Simulation summary

Compound, Space group, Case, Method, Remark, Net moment [μB/atom], lab value
trigonal Ni-Co-Al compound Ni2Co4Al3, P-3m1, -, HSE06, -, 0.81, -
FeCoSi, Pnma, at 7.5 GPa, PBEsol, -, 0.19, -
Cs2FeH4, I4/mmm, -, OFR2, -, 0.29, -
tetragonal rubidium cobalt fluoride Rb2CoF4, I4/mmm, -, PBEsol, -, 0.43, -
orthorhombic Sc-Pt-Co-Cu compound ScPtCoCu, Pmmm, -, PBEsol+SOC, -, 0.16, -
CrMoN2, P4/mmm, at 3 GPa, LDA, -, 0.44, -
tetragonal Mn-Pt-Cu compound MnPtCu2, P4/mmm, -, PBEsol, -, 1.14, -
tetragonal Fe-Sn compound Fe7Sn, I4/mmm, in the Fe7Ge lattice, MS0, -, 2.22, -
monoclinic La4TiPS2, P2/m, -, r2SCAN+D3(BJ), -, 0.44, -
orthorhombic copper tin zinc oxide CuSn3Zn2O6, Cmm2, -, rev-vdW-DF2, -, 0.08, -
Fe2NiB3, R32, on the lattice of Fe2RuB3, HISS, -, 0.68, -
trigonal V2Pt2Se5Te3, P3m1, -, rVV10+SOC, -, 0.21, -
CrFCl2, Immm, -, HSE06, -, 0.75, -
Tl2LiMnH6, P-3m1, -, HSE06, -, 0.20, -
hexagonal Ba-Co-Ni compound BaCo3Ni2, P6/mmm, in the BaRh3Ni2 lattice, r2SCAN, -, 1.09, -
monoclinic Fe-Ir compound Fe2Ir3, C2/m, parallel spins, HSEsol, -, 1.45, -
orthorhombic Sr2Co3O3S2, Pbam, in the Sr2Fe3O3S2 lattice, PBEsol, -, 0.72, -
rhombohedral cadmium molybdenum fluoride CdMoF6, R-3, -, AK13, -, 0.25, -
tetragonal W-Mn-Pd compound W2MnPd9, P4/mmm, -, HSE06, -, 0.61, -
MnAs, Pnma, -, LDA, -, 0.77, "MnAs (NiAs type, P63/mmc): saturation moment per atom = 1.7 μB (0 K)"
WTaMoCo5, Cm, on the lattice of WTaMoRu5, vdW-DF-C09, -, 0.00, -
hexagonal Zr-Ni compound ZrNi7, P-6m2, in the NbNi7 lattice, HSE06, -, 0.39, -
cubic perovskite KMnCl3, -, at 1 gigapascals, LDA, -, 0.00, -
tetragonal Mn-Fe-Co-Ni compound MnFe3Co3Ni, P4mm, -, PBEsol, -, 2.17, -
tetragonal Mg-Gd-Cu compound Mg2GdCu, I4/mmm, -, LDA (VWN), -, 0.00, -
triclinic calcium vanadium chromium fluoride Ca2VCrF10, P-1, at 6 gigapascals, PBEsol, -, 0.36, -
CaCoSb2, P4/nmm, at 6 GPa, LDA, -, 0.12, -
AlB2-type CrB2, -, "+3% equibiaxial strain in (0001), other strain components zero", PBEsol, -, 0.24, -
monoclinic titanium chromium nitride Ti5CrN6, C2/m, -, HSEsol, not the ground state, 0.20, -
tetragonal cerium copper ruthenium silicide Ce2CuRuSi2, P-4m2, -, PBEsol, -, 0.20, -
L10 FePt, P4/mmm, -, HSE06, -, 1.81, net moment = 1.7 μB/atom
rhombohedral scandium iron vanadium oxide Sc2FeVO6, R3, -1.6% (0001) biaxial strain, PBEsol, doubtful, 0.30, -